Calculated properties

According to DFT-LDA, tetragonal TaHf6 in I4/mmm, #139 (remark: doubtful) has a mean density of states in a window of roughly ±0.2 eV centred on EF of 1.569 states/eV per atom.

According to DFT (r2SCAN), rhombohedral CdZn4S2Se3 in R3m, #160 ((0001) biaxial strain, ε = +1.2%) has a hole effective mass (harmonic mean over directions) of 0.322 m_0, a strain energy per atom of 2.388 meV per atom and a ⟨σ∥⟩ (tension positive) of 1.498 GPa.

At the HSE06+D3 level, CO2-III in Cmce shows a lowest ω_opt(Γ) (< 0 if imaginary) of 58.90 1/cm.

At the MACE-MPA-0 (machine-learned potential) level, ZrGeSi2O8 in Pm shows a volume of 9.7 Å^3/atom.

According to DFT (PBEsol), PbSnO3 in I4/mcm has a calculated bandgap of 1.66 eV. In the lab, PbSnO3 (Fd-3m) shows a band gap of 2.8 eV (powder, UV-vis diffuse reflectance).

According to DFT (PBEsol), rhombohedral ordered Hg0.6Zn0.4S in R3m, #160 ((11-20) biaxial strain, ε = +2%) has a volume of 23.3 Å^3/atom.

At the hybrid DFT (HSE06) level, monoclinic FePt2Ni6 in C2/m, #12 (remark: doubtful: it includes the strain energy of another functional's geometry) shows a ΔEf of -0.20 eV per atom.

At the hybrid DFT (HSE06) level, tetragonal MoMn2Al5 in I4/mmm, #139 shows a net magnetic moment μ of 0.85 Bohr magnetons per atom.

According to hybrid DFT (HSE06), tetragonal Mn2Ru4SiGe in P4/mmm, #123 has a C13 of 154.3 GPa, a C33 of 392.3 GPa, a C44 of 150.8 GPa, a largest atomic spin magnetic moment of 3.882 Bohr magnetons, a νH of 0.254 and a longitudinal wave speed cL in a polycrystal of 6.548 km s⁻¹.

According to hybrid DFT (HSE06), orthorhombic Co3AgCu4 in Pmm2, #25 (with the lattice vectors of Pt3AgCu4) has a calculated bandgap of 0.00 eV.

At the DFT (r2SCAN) level, cubic CsAsCl6 in F-43m, #216 shows a ΔEf of -1.07 eV per atom.

According to DFT (r2SCAN), rhombohedral Y2CoCrO6 in R-3, #148 has a net magnetic moment μ of 0.67 Bohr magnetons per atom.

At the DFT (PBEsol) level, Co2MnPd in P4/nmm shows a ΔEf of 0.08 eV per atom.

At the hybrid DFT (HSE06) level, rhombohedral HfZn3Ga3 in R-3m, #166 ((0001) biaxial strain, ε = -1%) shows a volume of 17.9 Å^3/atom.

According to TPSSh, tetragonal NaMnBi in P4/nmm, #129 has a largest atomic spin magnetic moment of 4.222 Bohr magnetons. Measurements on it find an ordered moment of 4.58 μB (PbFCl type, for Mn, extrapolated to 0 K).

At the HISS level, monoclinic Ag2ZnSi2 in C2/m, #12 shows a calculated bandgap of 0.00 eV.

According to MGGAC, orthorhombic CS2 (carbon bisulfide) in Pbcn, #60 has a hole effective mass (harmonic mean over directions) of 1.517 m_0.

At the WC level, B1 tin monocarbide (remark: doubtful: it includes the strain energy of another functional's geometry) shows an energy per atom referenced to the R3m structure of 448.2 meV per atom.

At the SOGGA level, monoclinic SiS2 (silicon(IV) sulfide) in C2/m, #12 (remark: doubtful) shows a hole effective mass (harmonic mean over directions) of 0.398 m_0.

According to DFT (r2SCAN), 6H-Ba4Ta2O9 in P6_3/m, #176 (ε_[1-100] = +1.2%, uniaxial) has a cell length a of 6.145 Å, a c-axis lattice parameter of 16.45 Å, a D_calc of 6.567 g/cc, an average nearest-neighbor distance of 2.152 Å, a min. Ta–1NN distance of 1.892 Å and a longest Ta bond length in the first coordination shell of 1.895 Å. Experimentally, unstrained Ba4Ta2O9 (P63/m) has a = 6.189, c = 16.128 Å (diffraction).

According to DFT (PBEsol), orthorhombic Pb2Mg6Se4Te3S in Fmm2, #42 ((001) biaxial strain, ε = -3%) has an electron effective mass m* of 0.37 m_0.

At the PET-OMat-S (machine-learned potential) level, orthorhombic MoIr2Co in Ama2, #40 shows a volume of 13.8 Å^3/atom.

According to PBEsol+SOC, tetragonal YAu2Al2 in I4/mmm, #139 has a volume of 19.2 Å^3/atom.

According to SCAN, rhombohedral BaSrRhGe in R3m, #160 ((0001) biaxial strain, ε = -3%) has a mean density of states in a window of roughly ±0.2 eV centred on EF of 0.949 states/eV per atom.

According to DFT-LDA, Al8P5As3 in Amm2 (remark: doubtful: it includes the strain energy of another functional's geometry) has a ΔEf of -0.55 eV per atom.

According to MGGAC, trigonal Mg2SiO4 (dimagnesium silicate) in P-3m1, #164 (ε_[1-100] = -2.25%, uniaxial) has a median optical transition energy E_med of 13.93 eV.

At the hybrid DFT (HSE06) level, cubic TaV2 in Fd-3m, #227 (with the lattice vectors of TaMo2) shows a mean density of states in a window of roughly ±0.2 eV centred on EF of 1.511 states/eV per atom.

According to HSE06+D3(BJ), 2H-TaS2 in P63/mmc (-1.2% uniaxial strain along [1-100]) has a mean density of states in a window of roughly ±0.2 eV centred on EF of 0.593 states/eV per atom, a strain energy per atom of 1.694 meV per atom and a uniaxial stress σ (positive in tension) of -2.526 GPa.

At the r2SCAN-L level, rhombohedral InAl4P4Sb in R3m, #160 ((0001) biaxial strain, ε = +1%) shows a volume of 23.3 Å^3/atom.

At the hybrid DFT (HSE06) level, cubic Sr2RuBiO6 in Fm-3m, #225 shows a calculated bandgap of 1.06 eV.

At the rev-vdW-DF2 level, AgI4 in C2/m shows a volume of 40.4 Å^3/atom.

At the DFT (PBEsol) level, trigonal Ca3SeTe2 in P-3m1, #164 (remark: without LO-TO splitting) shows a maximum zone-center phonon frequency (no LO-TO splitting) of 233 1/cm.